Crystal & Space group & Case & Method & Remark & Net magnetic moment [μB per atom] & experimental value \\
\hline
RhCo6Pt & P-6m2 & - & vdW-DF2 & - & 1.41 & - \\
Ag2AlFeCl6I2 & P1 & spins ferromagnetic & B1WC & - & 0.42 & - \\
Mn2HfWO8 & Cmmm & - & hybrid DFT (HSE06) & - & 0.67 & - \\
MoCo7 & P-6m2 & - & HSE12s & doubtful: the cell isn't fully relaxed & 1.97 & - \\
Rh2CoPb & I4/mmm & - & DFT-LDA & - & 0.53 & - \\
V2CrIr9 & P4/mmm & - & DFT-LDA & - & 0.10 & - \\
Cs2MnCl4 & I4/mmm & - & HISS & not the ground state & 0.71 & - \\
MgCoIrSn & F-43m & -3% biaxial strain in the (110) plane & WC & - & 0.04 & - \\
CsKMoBr6 & F-43m & - & DFT (PBEsol) & - & 0.22 & - \\
Co3AgAu3 & I4mm & - & v2-sregTM & - & 0.75 & - \\
Mn2Ga2Si & P-3m1 & -3% biaxial strain in the (0001) plane & DFT (PBEsol) & - & 0.65 & - \\
Mo3Pt3Co2 & Pmm2 & +1.5% shear strain between [001] and [100] & BLYP & - & 0.35 & - \\
CrVHfN3 & P3m1 & - & WC & - & 0.37 & - \\
Cs5CoSO2 & P4/mmm & - & PBEsol+SOC & - & 0.22 & - \\
double perovskite Ba2DySbO6 & - & - & DFT (r2SCAN) & - & 0.50 & - \\
Zr2Fe2Ir4CoNi3Ga4 & Fmm2 & - & DFT (PBEsol) & - & 0.35 & - \\
MoNi3 & R-3m & - & HSEsol & - & 0.46 & - \\
Rh3Co & P63/mmc & - & DFT-LDA & - & 0.72 & - \\
Zr2CrRh & Cmmm & - & DFT (PBEsol) & - & 0.19 & - \\
MgVRh2 & Fm-3m & - & DFT (r2SCAN) & - & 0.24 & - \\
Ni3Pd & I4/mmm & spins ferromagnetic & hybrid DFT (HSE06) & - & 0.77 & Ni0.75Pd0.25 (alloy, Fm-3m): saturation moment per atom 0.59 μB \\
CoNi2Pb & P4/mmm & - & DFT-LDA & - & 0.27 & - \\
ZrV2Se4Te2 & P3m1 & spins ferromagnetic & r2SCAN+rVV10 & - & 0.26 & - \\
Ag2CoSnS4 & I-4 & -0.5% biaxial strain in the (001) plane & AK13 & - & 0.00 & - \\
BaFe4O7 & P63/m & +0.75% uniaxial strain along [1-100] & DFT (r2SCAN) & not the ground state & 1.67 & - \\
PdNi6Co2In3 & P3m1 & - & DFT (PBEsol) & - & 0.25 & - \\
CdMnTe2 & Cm & +2% biaxial strain in the (001) plane & DFT (r2SCAN) & - & 0.00 & - \\
Pd4NiCoSn2 & Pmmm & - & HISS & - & 0.24 & - \\
Ba2LaRuO6 & R-3 & +1% uniaxial strain along [0001] & hybrid DFT (HSE06) & - & 0.30 & - \\
NiCo2TiO6 & R3 & - & r2SCAN-L & - & 0.20 & - \\
Sr3RuO6 & C2/m & -1.5% uniaxial strain along [100] & TM & - & 0.20 & - \\
TaMnPd6 & P4/mmm & at 15 GPa & DFT-LDA & - & 0.55 & - \\